Computed values

- Hg2BeTe3 (P3m1, No. 156): MACE-MPA-0 (machine-learned potential) average volume per atom 32.0 Å3/atom
- cubic BaTiO3 (Pm-3m): DFT-PBEsol average volume per atom 12.6 Å3/atom [observed: volume = 13.14 Å³/atom (298 K, diffraction)]
- InGa4P5 (I-4m2): DFT-HSE06 calculated direct gap E_g,dir 2.185 eV
- BaSnS2 (P21/c, No. 14), ε_biax = +3% in the (010) plane: DFT (LDA) electron effective mass m* 0.39 m0
- ordered Mg0.625Zn0.375S (R3m, No. 160), under 5 GPa: DFT-PBE calculated direct gap E_g,dir 1.041 eV
- Cr2CoGa (Fm-3m, No. 225), under 4.5 GPa: DFT-PBE (remark: doubtful) spin polarization near E_F 66.77 %
- Ge6SSe2Te3 (C2, No. 5), ε_biax = +0.5% in the (001) plane: HSE06@PBE calculated direct gap E_g,dir 0.605 eV
- TaWAl6 (P4/mmm, No. 123): DFT (LDA) E_form -0.23 eV per atom